SnSi₄C₂Ge₃ (Cm), uniaxial strain ε = +2% along [001] / MS2 / mean density of states in a window of roughly ±0.2 eV centred on EF: 0.035 states/eV per atom
Ga₄As₃Bi (Pmm2), pressurized to 2 GPa / LDA / mean density of states in a window of roughly ±0.2 eV centred on EF: 0.018 states/eV per atom
SnWMoSe6 (P3m1) / rev-vdW-DF2 (remark: doubtful) / mean density of states in a window of roughly ±0.2 eV centred on EF: 0.339 states/eV per atom
NbZr₂N₃ (I4/mmm) / r2SCAN / mean density of states in a window of roughly ±0.2 eV centred on EF: 0.391 states/eV per atom
β-tin-type InSb (I-4m2), -0.8% biaxial strain in the (001) plane / r2SCAN / mean density of states in a window of roughly ±0.2 eV centred on EF: 0.386 states/eV per atom / average electron speed at the Fermi level: 12.41 10⁵ m/s / mean in-plane stress (negative in compression): -1.048 GPa
rock-salt titanium nitride (Fm3̄m), +1.5% (001) biaxial strain / PBEsol / mean density of states in a window of roughly ±0.2 eV centred on EF: 0.417 states/eV per atom / average electron speed at the Fermi level: 7.111 10⁵ m/s / E(ε) − E(0): 8.410 meV atom⁻¹ / mean in-plane stress (negative in compression): 9.723 GPa
HfWS2Se2, sheet / r2SCAN / mean density of states in a window of roughly ±0.2 eV centred on EF: 0.519 states/eV per atom
B2 RuAl (Pm-3m) / r2SCAN / mean density of states in a window of roughly ±0.2 eV centred on EF: 0.758 states/eV per atom / average electron speed at the Fermi level: 5.804 10⁵ m/s
Si₄C₃Ge (Pm), -2% (001) biaxial strain / LDA / mean density of states in a window of roughly ±0.2 eV centred on EF: 0.117 states/eV per atom
SnNbPb₂O₆ (P4/mmm) / r2SCAN / mean density of states in a window of roughly ±0.2 eV centred on EF: 0.379 states/eV per atom
WSbCl (P6̄m2) / rev-vdW-DF2 / mean density of states in a window of roughly ±0.2 eV centred on EF: 0.769 states/eV per atom
delafossite CoPtO₂ / LAK (remark: doubtful) / mean density of states in a window of roughly ±0.2 eV centred on EF: 0.114 states/eV per atom
ZrMoCN (P-3m1), +3% biaxial strain in the (0001) plane / PBE / mean density of states in a window of roughly ±0.2 eV centred on EF: 0.594 states/eV per atom / E(ε) − E(0): 19.56 meV atom⁻¹ / mean in-plane stress (negative in compression): 8.237 GPa
L12 PtNi₃ / LDA (VWN) / mean density of states in a window of roughly ±0.2 eV centred on EF: 1.726 states/eV per atom / DOS spin polarization near EF: -58.11 % / largest on-site spin moment: 0.617 Bohr magnetons
Sn₂ScCuO₆ (Pmm2) / LDA (remark: doubtful) / mean density of states in a window of roughly ±0.2 eV centred on EF: 0.115 states/eV per atom
TiAgSc₂N₄ (P6̄m2), -1.5% (0001) biaxial strain / SCAN / mean density of states in a window of roughly ±0.2 eV centred on EF: 0.128 states/eV per atom
Hf4CAs4 (I4/mmm) / SCAN (remark: doubtful) / mean density of states in a window of roughly ±0.2 eV centred on EF: 0.107 states/eV per atom
Ni₃PtCo₃Fe (Pmm2), +2.4% [010] uniaxial strain, lateral dimensions fixed / PBEsol / mean density of states in a window of roughly ±0.2 eV centred on EF: 1.058 states/eV per atom / DOS spin polarization near EF: -68.23 % / largest on-site spin moment: 2.560 Bohr magnetons / E(ε) − E(0): 7.759 meV atom⁻¹ / stress along the uniaxial loading direction (positive for tension): 9.168 GPa
PtRh4Al5 (P4/m) / PBE / mean density of states in a window of roughly ±0.2 eV centred on EF: 0.270 states/eV per atom
Sn₂Cd₂S₃Te (P3m1), fixed Cd₂Zn₂S₃Te cell / optB88-vdW / mean density of states in a window of roughly ±0.2 eV centred on EF: 0.312 states/eV per atom
θ-Ga₂Cu, -2.25% (001) biaxial strain / PW91 / mean density of states in a window of roughly ±0.2 eV centred on EF: 0.255 states/eV per atom / average electron speed at the Fermi level: 11.04 10⁵ m/s
Ni₄PtCoFe₂ (Pmmm), +0.75% [100]/[010] shear strain / PBEsol / mean density of states in a window of roughly ±0.2 eV centred on EF: 0.646 states/eV per atom / DOS spin polarization near EF: -46.68 % / largest on-site spin moment: 2.831 Bohr magnetons / E(ε) − E(0): 0.299 meV atom⁻¹ / tangential stress: 1.129 GPa
yttrium antimonide (Fm3̄m), fixed ScSb cell / PBEsol / mean density of states in a window of roughly ±0.2 eV centred on EF: 0.156 states/eV per atom / average electron speed at the Fermi level: 8.356 10⁵ m/s
In (Pm-3m) / LDA / mean density of states in a window of roughly ±0.2 eV centred on EF: 0.583 states/eV per atom / average electron speed at the Fermi level: 12.74 10⁵ m/s
TaSi₃Ge₄ (P4̄3m) / revTPSS / mean density of states in a window of roughly ±0.2 eV centred on EF: 0.447 states/eV per atom
PtIrGe₂ (Pmn2₁), +0.8% (001) biaxial strain / r2SCAN / mean density of states in a window of roughly ±0.2 eV centred on EF: 0.141 states/eV per atom / E(ε) − E(0): 1.872 meV atom⁻¹ / mean in-plane stress (negative in compression): 2.465 GPa
A15 trimolybdenum silicide / TPSS (remark: doubtful) / mean density of states in a window of roughly ±0.2 eV centred on EF: 0.502 states/eV per atom
Al₃Sn₃Zr₂ (P4̄m2) / r2SCAN / mean density of states in a window of roughly ±0.2 eV centred on EF: 0.483 states/eV per atom
Fe₂Sr₃O₅ (Immm), -0.5% (001) biaxial strain / LDA / mean density of states in a window of roughly ±0.2 eV centred on EF: 0.479 states/eV per atom / DOS spin polarization near EF: -68.22 % / largest on-site spin moment: 2.285 Bohr magnetons [expt.: unstrained Fe2Sr3O5 (Immm): ordered moment 2.76 μB (for Fe, 1.4 K, neutron powder diffraction)]
RuCo4Ni2 (Cm), +1.6% biaxial strain in the (010) plane / PBEsol / mean density of states in a window of roughly ±0.2 eV centred on EF: 1.291 states/eV per atom / DOS spin polarization near EF: -34.45 % / largest on-site spin moment: 1.640 Bohr magnetons / mean in-plane stress (negative in compression): 6.584 GPa
hexagonal SnTi₃ / r2SCAN / mean density of states in a window of roughly ±0.2 eV centred on EF: 0.996 states/eV per atom
Nb₃CN₂ (P3̄m1), -2.4% (0001) biaxial strain / PBE / mean density of states in a window of roughly ±0.2 eV centred on EF: 0.432 states/eV per atom